DFT results

## cubic LaAlO₃
PBE0@PBE results
theoretical direct band gap: 6.037 eV
experiment: LaAlO3 (perovskite, R-3c): band gap 5.6 eV

## Ti₂CrSi₆ [C222]
PET-OMat-S (machine-learned potential) results
formation enthalpy: -0.45 eV per atom

## PbSiCSn [P3m1]
rev-vdW-DF2 results
near-Fermi-level density of states (DOS, window half-width ≈ 0.2 eV): 0.311 states/eV per atom
mean carrier speed at the Fermi energy: 7.785 10⁵ m/s

## Li₂Ag₄ZnPb [R3̄m], -3.6% biaxial strain parallel to (0001), zero out-of-plane strain
rSCAN results
near-Fermi-level density of states (DOS, window half-width ≈ 0.2 eV): 0.261 states/eV per atom

## 1T'-MoTe₂, +3% equibiaxial strain in (001)
PBE+D3(BJ) results
lattice constant a: 6.525 Å
cell length b: 3.574 Å
lattice parameter c: 12.92 Å
density ρ: 7.758 g/cm³
mean nearest-neighbour distance: 2.735 Å
smallest first-neighbour distance of tellurium: 2.697 Å
experiment: MoTe2 (1T' monoclinic, P21/m): a = 6.327, b = 3.475 Å (XRD, on the paper's own axes); unstrained MoTe2 (β, monoclinic, P21/m): density 7.67 g/cm³

## rutile-type CoF₂, +0.8% equibiaxial strain in (001)
GGA-PBEsol results
strain perpendicular to the (001) plane: -0.744 %

## WMoN [R3m], external pressure of 1.5 GPa
GGA-PBE results
near-Fermi-level density of states (DOS, window half-width ≈ 0.2 eV): 0.546 states/eV per atom
mean carrier speed at the Fermi energy: 4.020 10⁵ m/s

## LiNbS3 [R-3c], at 16 GPa
GGA-PBE results
volume: 16.9 Å3/atom

## VReS₂Te₂ [Pm]
PET-MAD-S 1.6 (machine-learned potential) results
remark: doubtful: it includes the strain energy of another functional's geometry
formation enthalpy: -0.43 eV per atom

## WCrGe2Si2 [Amm2], +1% biaxial strain in the (100) plane
GGA-PBE results
volume: 14.1 Å3/atom

## SiGe [P6₃/mmc], external pressure of 2 GPa
LDA+SOC results
remark: doubtful: it includes the strain energy of another functional's geometry
H − H_WZ: 213.0 meV per atom

## SnSi₃Ge₄ [P3m1]
GGA-PBE results
near-Fermi-level density of states (DOS, window half-width ≈ 0.2 eV): 0.027 states/eV per atom

## NbMo₃S₄Se₄ [P3m1], +3% equibiaxial strain in (0001)
PBE+D3(BJ) results
strain perpendicular to the (0001) plane: -1.079 %

## GaAs
PET-OMAD-S (machine-learned potential) results
remark: without LO-TO splitting
highest-frequency Γ mode without LO–TO splitting: 255 cm⁻¹
experiment: highest zone-centre phonon 269.1 cm⁻¹ (polycrystal, 295 K, micro-Raman)

## Mn₆IrNi [P4/mmm]
LDA results
magnetic moment: 0.00 Bohr magnetons per atom

## Ta₃Sn [Pm3̄m]
r²SCAN results
volume: 18.7 Å3/atom
experiment: Ta3Sn (Pm-3n): volume 18.36 Å³/atom (diffraction)

## MgCo₆Ge₃Si₃ [P6̄m2]
PET-OMAD-S (machine-learned potential) results
volume: 12.1 Å3/atom

## Li₂BiSbO₆ [R3]
GGA-PBEsol results
theoretical electronic band gap: 1.13 eV

## GeAl [Cmmm]
GGA-PBEsol results
density ρ: 4.752 g/cm³
mean nearest-neighbour distance: 2.819 Å
lattice constant a: 2.849 Å
cell length b: 5.023 Å
lattice parameter c: 4.864 Å
average distance from the Ge site to its 10 nearest neighbors: 2.852 Å

## Cd₂Hg₂STe₃ [Pm], +2.4% equibiaxial strain in (100)
GGA-PBEsol results
longest Hg bond length in the first coordination shell: 2.870 Å
strain perpendicular to the (100) plane: -3.596 %

## Er₃Mn₄Co₅Pb₆ [Cmmm]
GGA-PBE results
volume: 20.5 Å3/atom

## ZrSnSe3Te, sheet, on the lattice of ZrTiSe3Te
GGA-PBEsol results
near-Fermi-level density of states (DOS, window half-width ≈ 0.2 eV): 0.201 states/eV per atom

## In₃GaSe₃S [P3m1], +1.5% equibiaxial strain in (0001)
GW (G₀W₀@PBE) results
theoretical electronic band gap: 0.75 eV

## TiFeCoPt [P4mm]
PET-OMat-S (machine-learned potential) results
remark: without LO-TO splitting
highest-frequency Γ mode without LO–TO splitting: 250 cm⁻¹

## HgCl [I4/mmm], -2% biaxial strain in the (100) plane
HSE06@PBE results
theoretical direct band gap: 4.075 eV

## HfTaC₂ [Cm]
PET-OMAD-S (machine-learned potential) results
volume: 11.5 Å3/atom

## AuBr [P4₂/ncm]
LDA results
effective mass of electrons: 0.69 m₀

## AgPdNi₂Si₄ [Pm]
GGA-PBEsol results
volume: 13.7 Å3/atom

## MgZn5O6 [P3m1], -2% uniaxial strain along [1-100]
rigid-ion Morse (force field) results
volume: 11.7 Å3/atom

## GaSc₃O₆ [R3], -1% equibiaxial strain in (0001)
PET-OMAD-S (machine-learned potential) results
volume: 10.9 Å3/atom

## KLaTe₂ [R3̄m]
revPBE results
volume: 41.1 Å3/atom
experiment: volume 38.36 Å³/atom (diffraction)

## CrB-type MoB, external pressure of 2.5 GPa
PET-OMAD-S (machine-learned potential) results
volume: 10.1 Å3/atom
experiment: MoB (I41/amd) at ambient pressure: volume 10.23 Å³/atom (diffraction)